Calculated properties

At the r²SCAN level, BaCaScNbO₆ in R3 (cell parameters taken from BaSrScNbO₆) (remark: doubtful) shows a hole effective mass (harmonic mean over directions) of 3.234 mₑ. At the r²SCAN level, NaH₆PO₆ in P2₁2₁2₁ shows a static k value of 5.1. At the PET-OMat-S+D3(BJ) (machine-learned potential) level, Cd₄SeTeS₂ in Amm2 (+1.6% biaxial strain parallel to (100), zero out-of-plane strain) shows a strain energy of 4.974 meV/atom and a mean in-plane stress σ_∥ (positive = tensile) of 1.691 GPa. At the HISS level, A15 Cr3Rh in Pm-3n shows an average DOS within approximately ±0.2 eV of the Fermi level of 0.742 states/eV per atom. At the EAM (force field) level, intermetallic Co₂NiCu in P4mm shows an incompressibility of 160 GPa. According to r²SCAN, BaYPdNiO5 in P4mm has an atomic volume of 12.9 Å³ per atom. According to r²SCAN, Fe3Al4 in I4/mmm (remark: doubtful: the cell is unstable against strain in DFT) has a c11 of 69.20 GPa, a c12 of 147.7 GPa, a c13 of 86.78 GPa, a c33 of 181.6 GPa and a c44 of 113.9 GPa. According to rev-vdW-DF2, PdPtSe₂O₆ in P1̄ (uniaxial strain ε = -1% along [001]) has a calculated lowest direct bandgap of 1.164 eV. According to PBEsol, the rubidium hafnium selenide Rb₄HfSe₄ in I4̄2m has an atomic volume of 48.6 Å³ per atom. At the r²SCAN level, pyrochlore La₂Sn₂O₇ (-3% strain along the [001] axis, no transverse cell relaxation) shows an average nearest-neighbor distance of 2.126 Å, a minimum first-shell coordination distance d_min of Sn of 2.057 Å and a distance from tin to the furthest atom in its first coordination sphere of 2.073 Å. At the v2-sregTM level, La4NiPt3Sn2 in Cm (+2% biaxial strain in the (010) plane) shows an average DOS within approximately ±0.2 eV of the Fermi level of 0.649 states/eV per atom. According to PBEsol, the praseodymium copper nitride Pr₂CuN₃ in Immm has a net magnetization of 0.50 μ_B/atom. At the WC level, intermetallic RuCuAl₄ in C2/m shows a calculated band-gap energy of 0.00 eV. According to BEEF-vdW, the molybdenum indium carbide Mo₂In₂C in P6₃/mmc (+2% biaxial strain parallel to (0001), zero out-of-plane strain) has an average DOS within approximately ±0.2 eV of the Fermi level of 0.625 states/eV per atom, a strain energy of 11.93 meV/atom and a mean in-plane stress σ_∥ (positive = tensile) of 5.167 GPa. At the rev-vdW-DF2 level, the platinum tantalum telluride PtTa₂Te₆ in C2/m (at 2 GPa) shows an atomic volume of 25.9 Å³ per atom. At the TASK level, MgAgAlTe3 in Cm (remark: doubtful) shows a conduction-band effective mass of 0.27 mₑ. At the MACE-MPA-0 (machine-learned potential) level, RhCo2Ir2Al5 in P4/mmm (on the lattice of RhCo2Ni2Al5) shows a c44 of 156.6 GPa, a polycrystalline Poisson's ratio ν (Hill average) of 0.291, a longitudinal wave velocity of the polycrystalline aggregate of 6.966 km s⁻¹, a polycrystalline shear wave velocity of 3.783 km s⁻¹ and a θ_D from elastic constants of 546.4 K. According to PBEsol, LiAs₃O₈ in C2/m (+3% biaxial strain parallel to (001), zero out-of-plane strain) (remark: doubtful) has a hole effective mass (harmonic mean over directions) of 3.477 mₑ. According to r2SCAN+D3(BJ), Ga7AlTe2Se6 in P3m1 (-1% uniaxial strain along [1-100]) has an atomic volume of 25.8 Å³ per atom. According to PBEsol, intermetallic TiW₂CrCo₈ in P3m1 has an atomic volume of 11.4 Å³ per atom. According to OFR2, Rh4Ni3PtGe4 in P-43m (at 6 GPa) has an average DOS within approximately ±0.4 eV of the Fermi level of 0.443 states/eV per atom. At the PET-OMAD-S (machine-learned potential) level, MgGeO3 in Pbca shows a frequency of the lowest Γ-point optical mode (negative values denote imaginary frequencies) of 55.07 1/cm. At the PBEsol level, the nickel telluride Ni₃Te₄ in C2/m (cell parameters taken from Sn₃Te₄) shows a calculated band-gap energy of 0.00 eV. At the r²SCAN level, the barium lanthanum palladium arsenide BaLaPd₂As₂ in P3̄m1 shows an average DOS within approximately ±0.2 eV of the Fermi level of 0.258 states/eV per atom. According to GW (G₀W₀@PBE), hexagonal BN (uniaxial strain ε = -2.4% along [11̄00]) has a calculated lowest direct bandgap of 5.186 eV. In the lab, BN (hexagonal layered, P63/mmc) shows a smallest direct gap of 6.36 eV (film, 300 K, photocurrent excitation spectroscopy). According to HSE06+D3, PICl6 in P-421m (at 8 GPa) has an atomic volume of 22.7 Å³ per atom. At the PBEsol level, intermetallic W₃Pt in Pm3̄n shows an average DOS within approximately ±0.2 eV of the Fermi level of 0.914 states/eV per atom, a shear modulus (VRH average) of 110.4 GPa, a VRH Young's modulus of 297.2 GPa, a c11 of 617.1 GPa, a c12 of 171.9 GPa and a c44 of 66.22 GPa. According to MS1, the rubidium telluride Rb₂Te₅ in C2/m has a ΔE_f of -0.62 eV/atom. According to r²SCAN, EuAgTeF in P4/nmm (cell parameters taken from EuAgSeF) has a net magnetization of 1.75 μ_B/atom. According to r²SCAN, intermetallic Ag₃In₂ in Fddd has a ΔE_f of 0.02 eV/atom. At the PBEsol level, the uranium antimonide USb₂ in P4/nmm shows an atomic volume of 25.6 Å³ per atom. When it is measured, the volume is 26.59 Å³/atom (diffraction). According to PBEsol, Sn₄SbAs₂ in P1 has a D_calc of 6.016 g/cm³, an average nearest-neighbor distance of 2.729 Å, a length of lattice vector a of 7.332 Å, a b of 7.373 Å and a cell length c of 8.218 Å.